Computed values

We ran MS1 on ordered Zr₀.₅Ti₀.₅PtSi in P-4m2, tetragonal and found that its harmonic average of the effective mass of holes over crystal directions is 0.593 m_0. We ran hybrid DFT (HSE06) on Ta2O5 in Cmmm (+3.6% shear strain between [100] and [010]) and found that its computed electronic band gap is 3.7 eV. As measured, unstrained Ta2O5 (Amm2) has a band gap of 4.0 eV (powder, diffuse reflectance).